Crystal; Space group; System; Method; Result; experiment
TaNb5C3Te6; Cm; -; r²SCAN+D3(BJ); "density 8.009 g/cm³; mean distance to the nearest neighbour 2.478 Å; lattice constant a 5.905 Å; lattice constant b 10.23 Å; lattice constant c 10.13 Å; β of the conventional cell 101.2 °"; -
orthorhombic tridymite (SiO2); C2221; +5.4% shear strain between [001] and [100]; GLLB-SC; calculated smallest direct gap 10.07 eV; unstrained SiO2 (P42/mnm): optical gap 8.75 eV (single crystal, 290 K, optical absorption threshold)
NaHSe; P4mm; -; rev-vdW-DF2; "highest zone-centre vibration of the computed cell 2274 cm⁻¹; median energy of the optical transitions 6.261 eV; energy relative to the P4/nmm structure 51.72 meV/atom"; -
Mn5Ni; Amm2; +1% uniaxial strain along [010]; optB88-vdW; density of states within about 0.2 eV of the Fermi level 1.344 states/eV per atom; -
Ti3Mo4; I4/mmm; (001) in-plane biaxial strain of -0.8%; GGA-PBEsol; "density of states within about 0.2 eV of the Fermi level 1.053 states/eV per atom; energy relative to the unstrained cell 2.174 meV/atom; mean in-plane stress, positive in tension -2.869 GPa"; -
Al6C3N2; R-3m; +0.5% uniaxial strain along [1-100]; MACE-MPA-0 (machine-learned potential); volume 12 Å³/atom; unstrained Al6C3N2 (R-3m): volume 11.08 Å³/atom (diffraction)
MnSnGe; I4mm; parallel spin alignment; r²SCAN; magnetic moment 0.9 μB/atom; -
Na2AuGaF6; C2/m; -; GGA-PBEsol; formation energy -2.2 eV/atom; -